DFT (PBEsol) predicts that the (501) surface of NiAl (space group Pm-3m) (unreconstructed, vicinal to Al-ended (100), lowest-energy edge termination in PBEsol at midway chemical potentials, whose least coordinated atom is Al with 8 neighbours, with 0.5 fewer Al atoms per period than the crystal and its terraces would have) (remark: not checked against measurements) has an electron work function of 4.17 eV. In experiments on NiAl (CsCl structure (B2), Pm-3m), the work function is 4.81 eV ((110) face, photoemission low-energy cutoff).

RPBE//rev-vdW-DF2 predicts that the Mo$_{3}$Al (210) surface (space group Pm$\bar{3}$n) (outer planes as cut: Mo/Al/Mo/AlMo4 at depths of 0.0/0.6/1.1/1.7 Å) (remark: not checked against measurements) has an electron work function of 3.77 eV.

r²SCAN+rVV10//rev-vdW-DF2 predicts that the NiSi (111) surface (space group Pnma) (outer planes as cut: Ni/Ni/Si/Ni at depths of 0.0/0.3/1.0/1.2 Å, axes: 5.2 × 3.4 × 5.6 Å) (remark: not checked against measurements) has an electron work function of 4.53 eV. Measurements on NiSi (Pnma) find a work function of 4.82 eV.

rev-vdW-DF2 gives the IrSi (111) surface (space group Pnma) (outer planes as cut: Si/Ir/Ir/Si at depths of 0.0/0.8/1.1/1.9 Å, axes: 5.6 × 3.3 × 6.3 Å) (remark: not checked against measurements; the surface reconstructs far from this termination) an electron work function of 5.08 eV. Measurements on IrSi (Pnma) find a work function of 5.08 eV (photoemission in UHV).

RPBE predicts that Ru(2 ML)/Pt(111) (pseudomorphic) (remark: the added element's arrangement is assumed) has an electron work function of 4.46 eV.

optB88-vdW//rev-vdW-DF2 gives the TiSi$_{2}$ (131) surface (space group Fddd) (outer planes as cut: TiSi2/TiSi2/TiSi2/TiSi2 at depths of 0.0/0.6/2.3/2.9 Å, axes: 4.8 × 8.3 × 8.5 Å) (remark: not checked against measurements) an electron work function of 4.37 eV. In experiments on TiSi2 (Fddd), the work function is 4 eV.

DFT (PBEsol) gives the (701) surface of Rh (space group Fm-3m) (unreconstructed, vicinal to (100)) (remark: not checked against measurements) an electron work function of 5.04 eV. Experimentally, Rh (fcc, Fm-3m) has a work function of 4.75 eV (polycrystal).

r²SCAN+rVV10//rev-vdW-DF2 predicts that the (110) surface of Al3Ta (space group I4/mmm) (outer planes as cut: AlTa/Al2/AlTa/Al2 at depths of 0.0/1.4/2.7/4.1 Å, axes: 3.8 × 3.8 × 8.6 Å) (remark: not checked against measurements) has an electron work function of 4.36 eV. As measured, Al3Ta (phase not stated) has a work function of 3 eV (1500 K, approximate).

r²SCAN+rVV10//rev-vdW-DF2 predicts that the (111) surface of CuAl2 (space group I4/mcm) (outer planes as cut: Al/Al2/Al/Cu2 at depths of 0.0/0.6/1.2/1.4 Å, axes: 6.0 × 6.0 × 4.9 Å) (remark: not checked against measurements) has an electron work function of 4.27 eV.

r²SCAN+rVV10 gives Ru(0001) with one in four surface atoms substituted by Pt (remark: the added element's arrangement is assumed) an electron work function of 5.23 eV.

r²SCAN+rVV10 on rescaled PBEsol geometries gives the NiSi$_{2}$ (112) surface (CaF₂ structure, non-reconstructed, cut off-axis from (111), complete Si–Ni–Si sandwich atop each terrace, step-edge termination with the third lowest PBEsol energy midway between the Si-rich and Ni-rich limits, fewest neighbors on Ni (4), 1 fewer Si per edge repeat than bulk and terraces account for) (remark: not checked against measurements) an electron work function of 4.59 eV.

r²SCAN+rVV10 gives W(110) with one in four surface atoms substituted by Zr (remark: the added element's arrangement is assumed) an electron work function of 4.57 eV.

rev-vdW-DF2 gives the (01-11) surface of Ni2Al3 (space group P-3m1) (outer planes as cut: Al/Ni/Al/Al at depths of 0.0/0.5/0.9/1.9 Å, axes: 4.0 × 4.0 × 4.9 Å) (remark: not checked against measurements) an electron work function of 4.62 eV.

DFT (PBEsol) gives the (10-10) surface of Co (space group P63/mmc) (17.0 Å slab, relaxed in the 1×1 cell, cut between atomic planes 1.42 Å apart) an electron work function of 4.85 eV. Measurements on Co (phase not stated) find a work function of 5 eV (typical literature value).

r²SCAN+rVV10//rev-vdW-DF2 gives the (103) surface of NbAl3 (space group I4/mmm) (outer planes as cut: Al/Al/Al/Nb at depths of 0.0/0.6/1.2/1.7 Å, axes: 3.8 × 3.8 × 8.6 Å) (remark: not checked against measurements) an electron work function of 3.91 eV.

rev-vdW-DF2 gives the RhSi (110) surface (space group Pnma) (outer planes as cut: Rh2/Si/Si/Rh2 at depths of 0.0/0.5/0.9/1.4 Å, axes: 5.6 × 3.1 × 6.4 Å) (remark: not checked against measurements) an electron work function of 4.73 eV.

r²SCAN+rVV10//rev-vdW-DF2 predicts that the MoSi$_{2}$ (102) surface (space group I4/mmm) (outer planes as cut: Si/Mo/Si/Si at depths of 0.0/0.4/0.9/1.2 Å, axes: 3.2 × 3.2 × 7.9 Å) (remark: not checked against measurements) has an electron work function of 4.81 eV. As measured, MoSi2 (I4/mmm) has a work function of 4.73 eV.

DFT (PBEsol) predicts that Ir(111) under 1.5% of biaxial tension has an electron work function of 5.57 eV.

RPBE gives Ta(110) with one in four surface atoms substituted by Si (remark: the added element's arrangement is assumed) an electron work function of 4.15 eV.

DFT (PBEsol) gives the (401) surface of Al (space group Fm-3m) (unreconstructed, vicinal to (100)) (remark: not checked against measurements) an electron work function of 4.26 eV. As measured, Al (Fm-3m) has a work function of 4.28 eV (clean metal electrode).

r²SCAN+rVV10//rev-vdW-DF2 predicts that the (311) surface of PtAl2 (space group Fm-3m) (outer planes as cut: Al/Pt/Al/Al at depths of 0.0/0.4/0.9/1.8 Å) (remark: not checked against measurements; the surface reconstructs far from this termination) has an electron work function of 4.37 eV.

RPBE//rev-vdW-DF2 predicts that the VAl$_{3}$ (213) surface (space group I4/mmm) (outer planes as cut: Al/Al/V/Al at depths of 0.0/0.4/0.7/1.1 Å, axes: 3.8 × 3.8 × 8.3 Å) (remark: not checked against measurements) has an electron work function of 4.05 eV.

DFT (PBEsol) gives the Al$_{3}$Sc (332) surface (L12 structure, unreconstructed, vicinal to (111), second lowest-energy edge termination in PBEsol at midway chemical potentials, whose least coordinated atom is Sc with 7 neighbours, with 0.33 more Sc atoms per period than the crystal and its terraces would have) (remark: not checked against measurements) an electron work function of 4.11 eV.

rev-vdW-DF2 gives the ScSi (130) surface (space group Cmcm) (outer planes as cut: Si/Sc/Sc/Si at depths of 0.0/0.4/0.8/1.2 Å, axes: 4.0 × 9.9 × 3.7 Å) (remark: not checked against measurements) an electron work function of 4.17 eV.

DFT (PBEsol) gives Cu(110) under 1.5% of biaxial tension an electron work function of 4.52 eV.

optB88-vdW//rev-vdW-DF2 gives the NbSi$_{2}$ (10$\bar{1}$0) surface (space group P6$_{4}$22) (outer planes as cut: Si/Si2/Nb/Si2 at depths of 0.0/0.7/1.3/2.0 Å) (remark: not checked against measurements) an electron work function of 4.83 eV. As measured, NbSi2 (P6222) has a work function of 4.34 eV.

DFT (PBEsol) predicts that Mo(110) with one in four surface atoms substituted by Sb (remark: the added element's arrangement is assumed) has an electron work function of 4.37 eV.

RPBE//rev-vdW-DF2 predicts that the TaSi$_{2}$ (10$\bar{1}$1) surface (space group P6$_{4}$22) (outer planes as cut: Si/Si/Si/Si at depths of 0.0/0.6/0.7/1.3 Å) (remark: not checked against measurements) has an electron work function of 4.91 eV. Measurements on TaSi2 (P6222) find a work function of 4.71 eV (298 K).

r²SCAN+rVV10//rev-vdW-DF2 predicts that the IrAl (210) surface (space group Pm$\bar{3}$m) (outer planes as cut: Al/Ir/Al/Ir at depths of 0.0/0.7/1.3/2.0 Å) (remark: not checked against measurements) has an electron work function of 4.21 eV.

optB88-vdW//rev-vdW-DF2 gives the Ni$_{2}$Si (001) surface (space group Pnma) (outer planes as cut: Ni/Ni/Si/Ni at depths of 0.0/0.9/1.2/1.9 Å, axes: 5.0 × 3.7 × 7.0 Å) (remark: not checked against measurements) an electron work function of 4.64 eV. In experiments on Ni2Si (Pnma), the work function is 4.94 eV.

RPBE//rev-vdW-DF2 gives the Pt$_{2}$Si (110) surface (space group I4/mmm) (outer planes as cut: Si/Pt2/Si/Pt2 at depths of 0.0/1.4/2.8/4.2 Å, axes: 4.0 × 4.0 × 6.0 Å) (remark: not checked against measurements) an electron work function of 4.36 eV. In the lab, Pt2Si (I4/mmm) shows a work function of 5.17 eV (photoemission in ultrahigh vacuum).

PBEsol on r²SCAN+rVV10 geometries predicts that bare ZrN(100) has an electron work function of 2.43 eV.